First-principles data

With vdW-DF3-opt2, we obtain for Ti2Ag [I4/mmm] a unit cell dimension a of 2.910 Å and a unit-cell parameter c of 11.932 Å. Experimentally, Ti2Ag (I4/mmm) has a = 2.95 Å (MoSi2 type (C11b)). With optB86b-vdW, we obtain for ThSi2-type barium digermanide [I41/amd, tetragonal] a unit cell dimension a of 4.754 Å and a unit-cell parameter c of 14.763 Å. In the lab, BaGe2 (I41/amd) shows a = 4.769, c = 14.737 Å (diffraction). Calculations on D022 titanium trialuminide with GGA-PBE yield a unit cell dimension a of 3.846 Å and a unit-cell parameter c of 8.620 Å. In experiments on it, a = 3.854, c = 8.584 Å (diffraction). With rev-vdW-DF2, we obtain for PtTe [R-3m, rhombohedral] a unit cell dimension a of 3.992 Å and a unit-cell parameter c of 20.193 Å. Experimentally, PtTe (R-3m) has a = 3.963, c = 19.983 Å (ZrCl type, monoclinic structure described in idealised rhombohedral symmetry, hexagonal axes). With SCAN, we obtain for In2Ag2GeSe6 [Cc, monoclinic] a unit cell dimension a of 12.842 Å, a cell length b of 7.567 Å, a unit-cell parameter c of 12.781 Å and an interaxial angle β of 109.53 °. As measured, it has a = 12.692, b = 7.492, c = 12.644 Å (on the paper's own axes). Calculations on Ti3O5(OH)2 (trititanic acid) [C2/m, monoclinic] with vdW-DF-cx yield a unit cell dimension a of 15.965 Å, a cell length b of 3.736 Å, a unit-cell parameter c of 9.412 Å and an interaxial angle β of 98.86 °. With BLYP, we obtain for AuLaSb2 [P4/nmm, tetragonal] a unit cell dimension a of 4.578 Å and a unit-cell parameter c of 10.951 Å. Experimentally, AuLaSb2 (P4/nmm) has a = 4.436, c = 10.432 Å (diffraction). With PBE0, we obtain for Ca12Al14O33 [I-4] a unit cell dimension a of 12.007 Å and a unit-cell parameter c of 11.907 Å. Calculations on SmCsGeSe4 [P212121, orthorhombic] with GGA-PBEsol yield a unit cell dimension a of 6.711 Å, a cell length b of 7.019 Å and a unit-cell parameter c of 18.263 Å. In experiments on it, a = 6.707, b = 7.067, c = 18.334 Å (298 K, diffraction, on the paper's own axes). Calculations on TlHgCl3 [Pnma] with LAK yield a unit cell dimension a of 9.358 Å, a cell length b of 4.444 Å and a unit-cell parameter c of 14.173 Å. In the lab, TlHgCl3 (Pnma) shows a = 9.16, b = 4.355, c = 14.04 Å (powder X-ray diffraction, on the paper's own axes). Calculations on tetragonal iron(II) telluride [P4/nmm, tetragonal] with vdW-DF3-opt2 yield a unit cell dimension a of 3.613 Å and a unit-cell parameter c of 6.434 Å. When it is measured, a = 3.822, c = 6.281 Å (tetragonal, polycrystal, 300 K, XRD Rietveld refinement). With GGA-PBE, we obtain for RbBa2P5O15 [Pc] a unit cell dimension a of 8.843 Å, a cell length b of 7.451 Å, a unit-cell parameter c of 14.153 Å and an interaxial angle β of 128.60 °. With PBE+D3, we obtain for xenotime holmium orthophosphate a unit cell dimension a of 6.883 Å and a unit-cell parameter c of 6.017 Å. As measured, it has a = 6.877, c = 6.018 Å (diffraction). Calculations on NdTe2 [P4/nmm] with GGA-PBEsol yield a unit cell dimension a of 4.440 Å and a unit-cell parameter c of 9.016 Å. In the lab, NdTe2 (P4/nmm) shows a = 4.413, c = 9.026 Å (diffraction). Calculations on B2 ScIr [Pm-3m] with vdW-DF-cx yield a unit cell dimension a of 3.193 Å. Experimentally, it has a = 3.205 Å (CsCl type). With r²SCAN, we obtain for xenotime-type lutetium orthophosphate a unit cell dimension a of 6.809 Å and a unit-cell parameter c of 5.961 Å. Experiment gives it a = 6.79, c = 5.956 Å (zircon, 298 K, powder XRD Rietveld). Calculations on Co2B (dicobalt boride) [I4/mcm, tetragonal] with revPBE+D3 yield a unit cell dimension a of 4.900 Å and a unit-cell parameter c of 4.177 Å. As measured, Co2B (I4/mcm) has a = 5.02, c = 4.22 Å (tetragonal CuAl2-type). With GGA-PBE, we obtain for 9R-barium ruthenate [R-3m, rhombohedral] a unit cell dimension a of 5.790 Å and a unit-cell parameter c of 21.845 Å. Experiment gives BaRuO3 (R-3m) a = 5.755, c = 21.621 Å (diffraction). With r2SCAN0, we obtain for Cr2O3 [R-3c] a unit cell dimension a of 4.942 Å and a unit-cell parameter c of 13.542 Å. In experiments on it, a = 4.961, c = 13.599 Å. With revPBE, we obtain for Tl2Ba2CaCu2O8 [I4/mmm] a unit cell dimension a of 3.929 Å and a unit-cell parameter c of 30.664 Å. As measured, it has a = 3.856, c = 29.34 Å (Tl-2212, tetragonal I4/mmm, single crystal, X-ray diffraction). With optB88-vdW, we obtain for VNaSi2O6 [C2/c, monoclinic] a unit cell dimension a of 9.719 Å, a cell length b of 8.714 Å, a unit-cell parameter c of 5.304 Å and an interaxial angle β of 106.14 °. In the lab, it shows a = 9.634, b = 8.741, c = 5.296 Å (on the paper's own axes). Calculations on alpha-BiBO [C2, monoclinic] with MS2 yield a unit cell dimension a of 6.984 Å, a cell length b of 5.205 Å, a unit-cell parameter c of 6.556 Å and an interaxial angle β of 105.36 °. In the lab, it shows a = 7.116, b = 4.993, c = 6.508 Å (monoclinic, crystal structure from earlier work, on the paper's own axes). Calculations on L12 Cu3Pd [Pm-3m, cubic] with GGA-PBEsol yield a unit cell dimension a of 3.654 Å. When it is measured, a = 3.65 Å (L1_2). With optB88-vdW, we obtain for Fe2Ge3 [P-4c2, tetragonal] a unit cell dimension a of 5.536 Å and a unit-cell parameter c of 9.023 Å. Experiment gives it a = 5.585, c = 8.94 Å.